First-principles data

Compound	Symmetry	System	Theory	Result	experiment
indium gallium phosphide In6GaP7	R3, No. 146	-	DFT-r2SCAN	mean electron effective mass 0.08 electron masses	-
rubidium manganese antimonide RbMnSb	P4/nmm, No. 129	-	DFT (LDA)	largest spin moment on one atom 3.625 μB	ordered moment 4.22 μB (for Mn, at 9.9 K, by neutron diffraction)
V5Pd intermetallic	P4/mmm, No. 123	biaxial ε∥ = +0.8%, (001) plane	DFT-r2SCAN	strain normal to the (001) plane -0.772 %	-
Fe5BGe2	I4/mcm	-	PET-OMat-S (machine-learned potential)	formation energy -0.12 eV per atom	-
SiTe2	I4/mcm, No. 140	-	DFT (LDA)	volume 25.5 Å³ per atom	-
Y2Se3	Ia-3	-	DFT-PBEsol	calculated band gap 1.66 eV	-
FeMn3Ni3 intermetallic	R3m, No. 160	-0.8% axial strain in the [0001] direction	DFT-r2SCAN	lattice constant a 2.446 Å; lattice constant c 41.74 Å; density 9.139 g/cm³; mean distance to the nearest neighbour 2.394 Å; shortest distance from Fe to its first shell of neighbours 2.343 Å; longest distance from Fe to its first shell of neighbours 2.480 Å	-
PtCoNi14	Amm2	-	DFT-PBEsol	density of states within about 0.4 eV of the Fermi level 1.503 states/eV per atom; spin polarisation near the Fermi level -64.25 %; largest spin moment on one atom 1.736 μB	-
α-ThSi2-type CaSi2	-	-	DFT-HSE06	calculated band gap 0.00 eV	band gap 0 eV (a metal, no gap)
MnCoPtAu6 intermetallic	Cm, No. 8	-	DFT-r2SCAN	net magnetic moment 0.73 μB per atom	-
CdGa2SiO6	R3, No. 146	-	DFT-r2SCAN	mean electron effective mass 0.27 electron masses	-
D022 NbPd3	I4/mmm, No. 139	biaxial ε∥ = -1.5%, (110) plane	DFT-r2SCAN	density of states within about 0.2 eV of the Fermi level 0.447 states/eV per atom; mean Fermi velocity 4.751 10⁵ m/s; energy relative to the unstrained cell 8.592 meV/atom; mean in-plane stress, positive in tension -6.040 GPa	-
lead selenide PbSe	I-43m, No. 217	-	DFT-HSE06	onset of strong absorption (10 per μm) 2.953 eV; reflectance at 589 nm 15.57 %; refractive index at 589 nm 2.304; extinction coefficient at 589 nm 0.000; refractive index at 193 nm 1.082; extinction coefficient at 193 nm 1.891	PbSe (NaCl-type, Fm-3m): refractive index 4.54 (at 6000 nm)
NiCo3Si8	Cmmm	-	DFT (LDA)	density of states within about 0.4 eV of the Fermi level 0.285 states/eV per atom	-
CsPbSb	P63mc	-	vdW-DF-C09	lowest optical phonon at the zone centre (negative if imaginary) 27.71 cm⁻¹	-
palladium sulfide Pd3S	Cmcm, No. 63	biaxial ε∥ = -1%, (010) plane	WC	density of states within about 0.2 eV of the Fermi level 0.371 states/eV per atom	-